rhombohedral Mo1 W3 in R-3m, No. 166 was studied in r2SCAN, where its volume equals 15.9 Å³/atom. Within MACE-MPA-0 (machine-learned potential), rhombohedral Mn3 O6 Ti1 in R3, No. 146 is found to have an elastic constant C44 of 41.84 GPa, a Poisson's ratio (Hill average) of 0.352, a longitudinal speed of sound in a polycrystal of 7.094 km/s, a transverse speed of sound in a polycrystal of 3.391 km/s and an elastic Debye temperature of 509.7 K. Within PBE, InGaAl2N4 in Pm (+1.5% shear strain between [001] and [010]) is found to have a mean distance to the nearest neighbour of 1.936 Å, a shortest distance from Al to its first shell of neighbours of 1.854 Å and a longest distance from Al to its first shell of neighbours of 1.965 Å. Within rev-vdW-DF2, monoclinic Al1 B1 N2 in C2/m, No. 12 (pressurized to 1.5 GPa) is found to have a volume of 10.4 Å³/atom. Experiment gives MnPd (CuAuI type, P4/mmm) an ordered moment of 4.4 μB (for Mn, 298 K, neutron diffraction). B2 MnPd was studied in PW91, where its density of states within about 0.4 eV of the Fermi level equals 0.594 states/eV per atom and its largest spin moment on one atom equals 3.844 μB. trigonal Ga3 In1 N6 Sc2 in P3m1, No. 156 was studied in PBE, where its density equals 6.322 g/cm³, its mean distance to the nearest neighbour equals 2.201 Å, its lattice constant a equals 3.142 Å, its lattice constant c equals 15.29 Å and its mean distance from the Ga site to its 6 nearest neighbours equals 2.181 Å. Experimentally, InNbO4 (P2/c) at ambient pressure has a volume of 11.96 Å³/atom (diffraction). tetragonal indium orthoniobate in P-4m2, No. 115 (pressurized to 6 GPa) was studied in PBEsol, where its volume equals 10.8 Å³/atom. rhombohedral N5 Sc3 Y2 in R-3m, No. 166 was studied in PET-OMat-S (machine-learned potential), where its bulk modulus equals 173 GPa. Within PBE, orthorhombic Cd7 S3 Se2 Te2 in Imm2, No. 44 (under biaxial strain of -0.5% in the (010) plane) is found to have a mean electron effective mass of 0.07 m_e. Within PBE, tetragonal As1 Mg1 Na1 in P4/nmm, No. 129 (under biaxial strain of +2.4% in the (001) plane) is found to have a strain normal to the (001) plane of -1.519 %. Within PBEsol, a 2D form of germanium(II) selenide (lattice fixed to that of GeS) (remark: doubtful: the gap is so narrow that the bands may be crossed or inverted) is found to have a calculated band gap of 0.03 eV. tetragonal Au2 C1 Rh2 Te1 in P4mm, No. 99 was studied in PBEsol (remark: doubtful: it includes the strain energy of another functional's geometry), where its formation energy equals 0.68 eV/atom. brannerite-type CdV2O6 in C2/m (+2% biaxial strain in the (010) plane) was studied in r²SCAN+rVV10, where its hole mass (harmonic mean over directions) equals 1.222 m_e. A sheet of WMoO6 was studied in LAK, where its calculated smallest direct gap equals 1.278 eV. A 2D form of In4 S1 Se3 was studied in r2SCAN (remark: doubtful), where its hole mass (harmonic mean over directions) equals 3.950 m_e. rhombohedral C1 Hf2 N1 Zr1 in R3m, No. 160 was studied in r2SCAN, where its density of states within about 0.2 eV of the Fermi level equals 0.677 states/eV per atom. Within PBE, 3C-SiC in F-43m (+2% uniaxial strain along [001], other dimensions held) is found to have an energy relative to the unstrained cell of 4.866 meV/atom and a uniaxial stress, positive in tension of 7.548 GPa. orthorhombic O16 Si3 Sn9 in C222, No. 21 was studied in PBE, where its calculated band gap equals 1.21 eV. Within r2SCAN, monoclinic O9 Pb3 Ti2 Zr1 in Pm, No. 6 (remark: doubtful: it includes the strain energy of another functional's geometry) is found to have a formation energy of -2.64 eV/atom. Measurements on InN (F-43m) find a density of 6.97 g/cm³ (cubic, X-ray) and a = 4.98 Å (3C, 298 K). InN in F-43m was studied in PBEsol, where its density equals 6.878 g/cm³, its mean distance to the nearest neighbour equals 2.162 Å, its lattice constant a equals 4.992 Å and its mean distance from the In site to its 4 nearest neighbours equals 2.162 Å. rhombohedral sodium tetrachloroindate in R-3m, No. 166 was studied in PET-MAD-S 1.6 (machine-learned potential), where its lowest optical phonon at the zone centre (negative if imaginary) equals -86.62 cm⁻¹. Within PET-MAD-S 1.6 (machine-learned potential), Ba2MgCl6 in P-3m1 is found to have an elastic constant C11 of 34.34 GPa, an elastic constant C12 of 37.42 GPa, an elastic constant C13 of 27.60 GPa, an elastic constant C33 of 44.17 GPa and an elastic constant C44 of 16.63 GPa. Within PBEsol, cubic zirconium(IV) carbide in Fm-3m, No. 225 (lattice fixed to that of TaC) is found to have a mean distance to the nearest neighbour of 2.220 Å and a mean distance from the Zr site to its 6 nearest neighbours of 2.220 Å. ZrTiN2 in R-3m (on the lattice of ZrMoN2) was studied in LDA (VWN), where its calculated band gap equals 0.00 eV.